First-principles data

CsPbIF₂ (P4/mmm) by AM05 → mean atomic volume 33 Å^3/atom
Cu₄In₃Sn (Pmm2) by DFT-LDA → density of electronic states g(E) within roughly 0.2 eV on either side of the Fermi level 0.319 states/eV per atom
Fe₃Sn (P6₃/mmc), AFM stacking of FM (0001) layers by WC → density of electronic states g(E) within roughly 0.2 eV on either side of the Fermi level 1.010 states/eV per atom, maximum local spin moment 1.913 μ_B [measured: Fe3Sn (P63/mmc): ordered moment 2.27 μB (single crystal, for Fe, 2 K, SQUID saturation magnetisation per Fe)]
B20 iron monosilicide, P = 8 GPa by GW (G₀W₀@PBE) (remark: doubtful: the step to a band edge, which was taken from another method's bands, may not hold here) → calculated VBM–CBM gap 0.2 eV [measured: FeSi (cubic, P213) at ambient pressure: band gap 0.06 eV (approximate, below 100 K; gap closes at higher temperature)]
Cd2SSe (P3m1), P3m1 order with 25% unlike pairs by PBE+D3(BJ) → calculated VBM–CBM gap 0.7 eV
NaBiS2 (R-3m), +1.6% biaxial strain in the (0001) plane, other dimensions held by DFT (PBEsol) (remark: without LO-TO splitting) → highest Γ-point phonon frequency 244 1/cm
HfSn₃S₇Se (P3m1), in the TiSn₃S₇Se lattice by r2SCAN+rVV10 → calculated VBM–CBM gap 0.6 eV
HfSSe (P3m1) by PBE+D3(BJ) (remark: doubtful) → mean atomic volume 23 Å^3/atom
MnFeCo (Fmm2) by MACE-MPA-0 (machine-learned potential) → G_Hill 66.97 GPa, isotropic Young's modulus in the Voigt–Reuss–Hill (VRH) scheme 162.5 GPa, highest zone-center phonon frequency of the computed cell 195.9 1/cm, Poisson's ratio from the Hill-averaged bulk and shear moduli 0.213, aggregate compressional wave velocity V_P 4.679 km s⁻¹, isotropic aggregate V_S 2.824 km s⁻¹
HfZrTa₂Se₈ (P2/m) by PBE+D3(BJ) → mean atomic volume 22 Å^3/atom
Ge₆Si₅C (P3m1), biaxially strained by -0.8% in the (112̄0) plane by DFT (PBEsol) → mean atomic volume 20 Å^3/atom
Ge₂Bi₂SeTe₄ (Cm) by WC (remark: doubtful: the gap is so narrow that the bands may be inverted) → harmonic mean of the directional hole effective masses 0.103 m_e
β-zinc metaphosphate, +2% [100] uniaxial strain, lateral dimensions fixed by DFT (PBEsol) → mean NN distance 1.565 Å, distance from oxygen to the closest atom in its first coordination shell 1.490 Å, longest center-to-vertex distance in the O coordination polyhedron 1.616 Å
B2 TiAu (Pm3̄m) by r2SCAN meta-GGA → mean atomic volume 17 Å^3/atom [measured: volume 17.23 Å³/atom (diffraction)]
Ge4TiSnO8 (P2/m) by DFT (PBEsol) → calculated minimum direct band gap 0.964 eV
AlOCl, sheet by WC → VBM depth below vacuum 7.7 eV